Simulation summary

Compound & Symmetry & Case & Theory & Remark & Result & experimental value \\
\hline
ZnGa2SnN4 & I-4 & - & DFT (PBEsol) & - & hole effective mass (harmonic mean over directions) 0.229 mₑ; isotropic shear modulus μ (Hill approximation) 84.59 GPa; Young's modulus (Voigt–Reuss–Hill average) 217.4 GPa; C11 235.0 GPa; C12 138.1 GPa & - \\
Ba₄Li₃AgP₄ & Imm2 & - & MACE-MPA-0 (machine-learned potential) & - & volume per atom 25.7 Å³ per atom & - \\
2H-WSe2 & P63/mmc & +3% shear strain between [11-20] and [0001] & r2SCAN+D3(BJ) & - & mean nearest-neighbour distance 2.527 Å; shortest center-to-vertex distance in the Se coordination polyhedron 2.527 Å; maximum distance from Se to its first-shell neighbors 2.530 Å & - \\
CaPb₂Br₆ & R-3m & - & r2SCAN+rVV10 & - & CBM effective mass 0.44 mₑ & - \\
Ga5As4Sb & I-4 & - & DFT (PBEsol) & - & isotropic shear modulus μ (Hill approximation) 40.24 GPa; Young's modulus (Voigt–Reuss–Hill average) 100.1 GPa; C11 110.9 GPa; C12 37.90 GPa; C13 46.31 GPa & - \\
Cu3Au-type VPt₃ & - & uniaxial strain ε = +2% along [111] & vdW-DF-cx & - & volume per atom 14.7 Å³ per atom & unstrained VPt3 (Pm-3m): volume = 14.49 Å³/atom (diffraction) \\
NaLaOsH6 & F-43m & - & DFT-LDA & - & CBM effective mass 0.78 mₑ & - \\
Ga₃AlN₃As & Cm & - & TASK & doubtful: the gap is so narrow that the bands may be crossed or inverted & computed energy band gap 0.13 eV & - \\
SnPb₃O₈ & Pm & - & SevenNet-0 (machine-learned potential) & - & bulk modulus 80 GPa & - \\
BaPdGe3 & Fmm2 & - & DFT (PBEsol) & - & volume per atom 21.1 Å³ per atom & - \\
MgGa₂GeN₄ & I-42m & - & DFT (PBEsol) & - & bulk modulus 173 GPa & - \\
BaLaAg2Zn2 & P-3m1 & - & HSE06 hybrid DFT & - & volume per atom 27.0 Å³ per atom & - \\
YInSc₂Ga₂N₆ & Cm & - & r2SCAN meta-GGA & - & volume per atom 12.5 Å³ per atom & - \\
Rh₂Ni₃ & Immm & - & r2SCAN+rVV10 & - & mean density of states in a window of roughly ±0.2 eV centred on EF 0.964 states/eV per atom; spin polarization around the Fermi energy -62.37 %; largest atomic spin magnetic moment 0.953 Bohr magnetons & - \\
InAl₆Sb₃As₄ & C2/m & at 8 GPa & DFT-LDA & - & mean density of states in a window of roughly ±0.4 eV centred on EF 0.333 states/eV per atom & - \\
CuAu-ordered CuAlSe2 & P-4m2 & -0.8% uniaxial strain along [110] & PET-MAD-S 1.6+D3(BJ) (machine-learned potential) & - & energy difference ΔE with respect to the unstrained lattice 0.195 meV per atom; axial stress under uniaxial loading (tensile positive) -0.355 GPa & - \\
LiSrSb & P4/nmm & - & HISS+SOC & - & C13 23.83 GPa; C33 47.64 GPa; C44 28.71 GPa; VRH Poisson's ratio 0.206; polycrystalline longitudinal elastic wave velocity vl 4.049 km s⁻¹; transverse elastic wave velocity in the polycrystal 2.464 km s⁻¹ & - \\
AgTlS & P4/nmm & - & r2SCAN meta-GGA & - & computed energy band gap 0.75 eV & - \\
Ca2TaN3 & C2/c & - & DFT (PBEsol) & - & transverse elastic wave velocity in the polycrystal 3.118 km s⁻¹; elastic Debye temperature θD 420.7 K & - \\
HfTaB₄ & Immm & - & r2SCAN+D3(BJ)-ATM+SOC & - & ΔEf -0.90 eV/atom & - \\
PoS2 & P-1 & - & rVV10 & - & computed energy band gap 0.75 eV & - \\
InGaO₃ & R3c & biaxially strained by +0.75% in the (0001) plane & r2SCAN meta-GGA & - & lowest q = 0 optical phonon frequency ν_opt (minus sign if imaginary) 137.4 cm⁻¹; average lattice thermal conductivity at 300 K 9.574 W/m-K; κL (⊥ c, 300 K) 9.425 W/m-K; lattice thermal conductivity in the c direction at 300 K 9.872 W/m-K; average κL at 300 K (isotopically pure) 9.598 W/m-K & - \\
Ru & Fm-3m & - & HSE12s & - & mean density of states in a window of roughly ±0.2 eV centred on EF 0.798 states/eV per atom; average band velocity magnitude at EF 9.265 10⁵ m/s & - \\
CH₂N₄ & P1 & - & HSE06+D3(BJ) & - & computed energy band gap 6.85 eV & - \\